compound & symmetry & case & theory & remark & calculated bandgap energy [eV] & experiment \\
\hline
epsilon-TaN(10-10) slab & #189 & thickness t = 12.0 Å & GGA-PBEsol & - & 0.00 & bulk TaN (ε, hexagonal, P-62m): band gap = 0 eV (a metal, no gap) \\
MgSbSe2I(100) slab & #12 & thickness t = 13.2 Å & LDA & - & 0.88 & - \\
NiSeO3 & Pnma & (100) surface, 5.8 Å film & HISS & not the ground state & 4.46 & - \\
RhMnZr2 & - & slab cut parallel to the (110) plane, ≈11 Å thick, Mn → Ni substitution at the outermost Mn sites & HSE & - & 0.00 & - \\
CdPSe2S & #12 & - & rVV10 & - & 0.95 & - \\
In3Ag7(100) slab & #12 & thickness t = 7.3 Å & BEEF-vdW & - & 0.00 & - \\
YSrO(110) slab & #12 & thickness t = 7.8 Å & HISS & - & 0.00 & - \\
GeI2 & #186 & - & HSE & - & 2.59 & GeI2 (P-3m1): band gap = 2.59 eV (optical measurement) \\
Ta6RhPt5 & Immm & - & SCAN+rVV10 & - & 0.00 & - \\
TiZr3Se2Te6 & #10 & 2D form, 2-layer-thick film & MVS & - & 0.00 & - \\
Pb3S2Se & P21/m & (010) surface, 8.4 Å film & HSE12s & - & 1.92 & - \\
Mo2SSe2Te & Cm & sheet, 2 layers & r²SCAN+D3(BJ) & - & 1.12 & - \\
ZnCuPd3(001) slab & #63 & thickness t = 8.1 Å & HSE12s & - & 0.00 & - \\
Fe3Al & - & (10-10) film, about 9 Å thick ({10-10} on the underlying hexagonal axes), with Ni for the outermost Fe & GGA-PBEsol & - & 0.00 & - \\
MoTaN(110) slab & #129 & thickness t = 10.8 Å & HSE12s & - & 0.00 & - \\
Ni4TiZrHfAsP3 & #6 & - & HSE & - & 0.00 & - \\